Computed values

ordered Mg0.5Hg0.5Te (R3m) | PBEsol | calculated widest gap near the Fermi level: 0.242 eV | calculated gap between filled and empty levels: 0.242 eV
PtGe2 (Pnnm) | PBE (remark: doubtful: it includes the strain energy of another functional's geometry) | formation energy: -0.33 eV per atom
InScS3(010) slab (Cm), slab thickness = 7.6 Å | HSE06 | calculated smallest direct gap: 2.530 eV
GeC (P6_3/mmc), two-dimensional crystal, N = 5 layers | LDA | ionization potential: 4.87 eV
Al2Ru(110) slab (I4/mmm), slab thickness = 17.8 Å | LDA (remark: doubtful: it includes the strain energy of another functional's geometry) | surface energy: 2.17 J/m²
zinc blende ZnS(110) slab (F-43m), slab thickness = 3.8 Å | RPBE (remark: doubtful: it includes the strain energy of another functional's geometry) | surface energy: 0.30 J/m²
ordered InI0.5Cl0.5, two-dimensional crystal | PBE | lattice constant a: 4.793 Å | mean distance to the nearest neighbour: 3.011 Å | height between the outermost atoms: 3.602 Å | mean distance from I to its 5 nearest neighbours: 3.365 Å | mean distance from Cl to its 5 nearest neighbours: 3.292 Å
HfGe2Si3N8 (Cm) | LDA | formation energy: -1.13 eV per atom
GaAl3Rb4O8 (P-4m2) | PBEsol | mean electron effective mass: 0.38 electron masses
anti-CdI2-type Ti2O(11-20) slab, slab thickness = 6.0 Å | PBE | surface energy: 2.14 J/m²
ordered Ga0.25Al0.75N (P-43m), C_N, dopant: C, 25% | PBEsol | net spin moment of the cell: 0.991 μB | largest spin moment on one atom: 0.293 μB
vacancy-ordered double perovskite Cs2SnCl6 (Fm-3m), (111) surface, 6.2 Å film | HSE06@PBE | electron affinity: 3.44 eV
ω-Ti(10-10) slab, slab thickness = 10.6 Å | PBE | work function: 3.50 eV [measured: Ti (hcp, P63/mmc): work function = 4.33 eV]
Ti2CN (R-3m), O_N, dopant: O, 25% | PBE | lattice constant a: 3.033 Å | lattice constant c: 14.96 Å | mean distance from the doped site to its 6 nearest neighbours: 2.203 Å | change in volume per atom: 0.504 %
Al2CuRu(110) slab (P4/mmm), slab thickness = 4.3 Å | LDA | density of states within about 0.2 eV of the Fermi level: 0.624 states/eV per atom
BiMn(11-20) slab (P6_3/mmc), slab thickness = 8.4 Å | WC | work function: 4.12 eV
InF3 (R-3c), (11-20) surface, 10.8 Å film | r²SCAN+D4 | electron affinity: 6.33 eV
ZnSiN2(11-20) slab (R3m), slab thickness = 4.6 Å | LDA | ionization potential: 5.71 eV
willemite-II Si3N4 (I-43d), neutral N vacancy, 28-atom cell, Si-rich | LDA (remark: doubtful: it includes the strain energy of another functional's geometry) | formation energy: 3.51 eV
WTaSi2C4 (P3m1) | r2SCAN | density of states within about 0.4 eV of the Fermi level: 0.343 states/eV per atom
Ce2O3 (P-3m1) | MACE-MPA-0 (machine-learned potential) | volume: 15.2 Å³ per atom [measured: Ce2O3 (P321): volume = 15.80 Å³/atom (diffraction)]
delta′-Ti2N | PBEsol | formation energy: -1.49 eV per atom [measured: Ti2N (P42/mnm): formation enthalpy = -397.4 kJ/mol (handbook value quoted as experimental)]
AuK5AsP (P6_3mc) | revPBE | mean electron effective mass: 0.27 electron masses
MoCrN2 (P3m1) | PBE (remark: doubtful) | lattice constant a: 2.787 Å | lattice constant c: 10.85 Å
SnMoSeS3 (Pm) | r²SCAN+rVV10 (remark: doubtful: it includes the strain energy of another functional's geometry) | formation energy: -0.58 eV per atom
ZrSSe (P3m1), two-dimensional crystal, thickness 1 layer | LDA (remark: doubtful) | electron affinity: 5.48 eV
InGaAl6N8 (Pm), neutral N vacancy (site 4 of 8), 32-atom cell | PBEsol | mean outward shift of the defect site's first shell of neighbours: -0.013 Å | largest shift of a host atom: 0.399 Å
PbZr2Si(100) slab (Pmn2_1), slab thickness = 8.0 Å | PBE | surface energy: 1.29 J/m²
MgZnO2 (R-3m), Bi substituting for Zn, 1 in 8 | PET-OMat-S (machine-learned potential) | substitution energy: 3.76 eV
Zn2KRbF6 (Fm-3m) | PBE | mean electronic relative permittivity: 2.416 | long-wavelength refractive index (mean over directions): 1.554 | birefringence (extraordinary less ordinary index): 0.000
Sr3BaH6N2Se12 (P-6) | PET-MAD-S 1.6+D3(BJ) (machine-learned potential) | formation energy: -0.58 eV per atom
ordered In0.5Al0.5P(11-20) slab (P3m1), slab thickness = 8.0 Å | PBE | calculated smallest direct gap: 1.928 eV [measured: In0.5Al0.5P (alloy, F-43m): smallest direct gap = 2.61 eV (film, 6e+17 carriers per cm³, p-type cladding layer in laser structure, photoreflectance)]